lithium barium copper oxide LiBa₂Cu₃O₆ in Fmmm
functional: r²SCAN
atomic volume: 14 A^3/atom
measured: volume = 14.09 Å³/atom (diffraction)

intermetallic VW₂Cr in P4/mmm
functional: r²SCAN
atomic volume: 14 A^3/atom